Calculated properties

formula	space group	case	method	remark	largest local spin magnetic moment μ$_{spin}$ [μ_B]	experiment
BaMnSb$_{2}$	I4/mmm	at 4 gigapascals	PBE+U	-	4.317	BaMnSb2 (I4/mmm): ordered moment 3.95 μB (for Mn, at 4 K, by neutron diffraction, on a single crystal)
Co$_{22}$TlC$_{6}$	Fm-3m	-	GGA-PBE	-	2.040	-
LiFePO$_{4}$	R-3	-	GGA-PBE	not the ground state	3.500	LiFePO4 (Pnma): ordered moment 4.09 μB (for Fe)
Fe$_{2}$SbTe	P-6m2	uniaxial strain ∥ [0001]: -0.8%	HSE	-	2.525	-